According to DFT-r2SCAN, AsBiO4 (Pbcn) has a softest optical mode frequency at q = 0 (negative if unstable) of 15.52 1/cm, a mean clamped-ion dielectric constant of 4.843 and a long-wavelength refractive index n_∞ averaged over polarisation directions of 2.201. When AsBiO4 (tetrarooseveltite, scheelite type, I41/a) is measured, the refractive index is 2.2 (at 589 nm, mean index).

At the PET-OMat-S (machine-learned potential) level, Be2Cd2S3Se (P3m1) (remark: without LO-TO splitting) shows a highest optical phonon frequency at Γ of 599 1/cm.

At the DFT-r2SCAN level, Al2SrTe4 (P4/nbm) (-1% (110) biaxial strain) (remark: without LO-TO splitting) shows a highest optical phonon frequency at Γ of 371 1/cm.

According to DFT-PBEsol, Ba3BSbO3 (P63/mmc) has a K_0 of 49 GPa.

At the PET-OMAD-S+D3(BJ) (machine-learned potential) level, Br4I2InMgTl (C2) shows a softest optical mode frequency at q = 0 (negative if unstable) of 17.69 1/cm.

At the MS-B86bl level, AgInGeTe4 (I-4) shows a hole effective mass (harmonic mean over directions) of 0.262 m_e.

At the DFT-PBEsol level, CaLa3 (P-6m2) (remark: without LO-TO splitting) shows a highest optical phonon frequency at Γ of 126 1/cm.

At the DFT-HSE06 level, hexagonal Laves phase Be2W shows a volume of 10.3 Å3/atom.

At the DFT-r2SCAN level, pyrochlore Lu2O7Ti2 (ε_[001] = +0.5%, uniaxial) shows a theoretical E_g (direct) of 3.113 eV.

At the GFN1-xTB (tight binding) level, 2H-WSe2 (P63/mmc) (+4.5% shear strain between [11-20] and [0001]) (remark: doubtful: it relaxed to a cell whose proportions differ from the given one's by over 8%) shows a softest optical mode frequency at q = 0 (negative if unstable) of 19.77 1/cm.

At the DFT-r2SCAN level, Ca4Cu4SbAs3 (I4mm) shows a mass per unit volume of 5.185 g/cm^3, an average nearest-neighbor distance ⟨d_NN⟩ of 2.720 Å, an a-axis length of 5.994 Å, a unit cell dimension c of 13.57 Å, a mean nearest-neighbour (NN) distance of arsenic for a coordination number of 4 of 2.576 Å and a mean nearest-neighbour (NN) distance of antimony for a coordination number of 4 of 2.731 Å.

At the DFT-PBEsol level, Cu5Sn (R32) (remark: without LO-TO splitting) shows a highest optical phonon frequency at Γ of 236 1/cm.

At the rVV10 level, HfIn2N2 (R-3m) shows an elastic stiffness c33 of 42.34 GPa, an elastic stiffness c44 of 3.81 GPa and a ν (Hill average) of 0.326.

According to DFT (LDA), LiPtZn (I4mm) has a volume of 12.7 Å3/atom.

According to DFT-r2SCAN, BaCdSr2 (I4/mmm) (same cell size and shape as BaSr2Zn) (remark: without LO-TO splitting) has a highest optical phonon frequency at Γ of 111 1/cm.

At the PET-OMat-S+D3(BJ) (machine-learned potential) level, Be4S7SeZn4 (P3m1) shows a Voigt–Reuss–Hill shear modulus of 43.83 GPa, a Hill-averaged Young's modulus of 111.9 GPa, an elastic stiffness c11 of 140.5 GPa, an elastic stiffness c12 of 56.34 GPa, an elastic stiffness c13 of 43.93 GPa and an elastic stiffness c33 of 185.1 GPa.

According to MACE-MPA-0 (machine-learned potential), Mg2O4V (C2/m) has a volume of 11.9 Å3/atom.

According to MS-PBEl, C4MoSi2W (P3m1) has a ΔH_f of 0.25 eV per atom.

At the DFT-r2SCAN level, Cd2HfO4 (C2/m) (+2.25% biaxial strain in the (001) plane) shows a strain energy E_s of 5.688 meV atom⁻¹ and a ⟨σ_∥⟩ (tension positive) of 2.841 GPa.

At the DFT (LDA) level, MgS4Zn3 (P3m1) shows a softest optical mode frequency at q = 0 (negative if unstable) of 51.26 1/cm.

According to DFT (LDA), Al6Pt4RhRu (I4/mmm) has a volume of 13.7 Å3/atom.

According to DFT-r2SCAN, HfAuCd2 (F-43m) has a DOS within ~0.2 eV of E_F of 0.367 states/eV per atom and an average band velocity magnitude at E_F of 6.697 10⁵ m/s.

According to TPSS, Mg3Pd2Sr (P6/mmm) has a DOS within ~0.2 eV of E_F of 0.432 states/eV per atom.

According to LAK, MoRuV6 (P4/mmm) has a volume of 14.0 Å3/atom.

According to DFT-r2SCAN, ZnCN2 (I-42d) (-0.5% uniaxial strain along [110]) has an a-axis length of 8.765 Å, a unit cell dimension c of 5.422 Å, a mass per unit volume of 3.362 g/cm^3, an average nearest-neighbor distance ⟨d_NN⟩ of 1.411 Å, a minimum first-shell coordination distance d_min of N of 1.223 Å and a largest N–ligand distance in the first coordination shell of 1.224 Å. In experiments on unstrained ZnCN2 (I-42d), a = 8.805, c = 5.433 Å (293 K, diffraction).

At the DFT-r2SCAN level, Pb4STe3 (C2/m) (ε_[010] = +1.5%, uniaxial) shows a softest optical mode frequency at q = 0 (negative if unstable) of -40.47 1/cm.

At the DFT-r2SCAN level, beta-Mg2Si (ε_[001] = -2.4%, uniaxial) shows a softest optical mode frequency at q = 0 (negative if unstable) of 262.9 1/cm.

At the DFT-PBEsol level, SrCa3S4 (R-3m) shows a softest optical mode frequency at q = 0 (negative if unstable) of 87.09 1/cm, a mean clamped-ion dielectric constant of 5.130, a long-wavelength refractive index n_∞ averaged over polarisation directions of 2.265 and a refractive index difference n_e − n_o of 0.002.

According to DFT-PBEsol, Al4AsPSb2 (P3m1) has a softest optical mode frequency at q = 0 (negative if unstable) of 39.29 1/cm, an average lattice thermal conductivity at 300 K of 19.22 W m⁻¹ K⁻¹, a basal-plane (⊥ c) lattice thermal conductivity at T = 300 K of 22.57 W m⁻¹ K⁻¹, a κ_ph ∥ c at 300 K of 12.52 W m⁻¹ K⁻¹ and a mean κ_lat of the monoisotopic crystal at T = 300 K of 19.39 W m⁻¹ K⁻¹.

At the PBEsol on HSE06 bands+SOC level, Mg3ZnO4 (C2/m) (+0.8% biaxial strain in the (010) plane) shows a 300 K electron mobility averaged over x, y and z of 229.5 cm2/V·s, an average electron mobility in the strained plane at 300 K of 234.9 cm2/V·s and an electron mobility μ_⊥ (perpendicular to the strained plane, T = 300 K) of 218.8 cm2/V·s.

At the DFT-r2SCAN level, Cu4IrMg2Pt (I4/mmm) shows a ΔH_f of -0.26 eV per atom.

At the DFT-HSE06 level, AlN7Sc6 (Immm) (-0.8% (001) biaxial strain) (remark: without LO-TO splitting) shows a highest optical phonon frequency at Γ of 741 1/cm.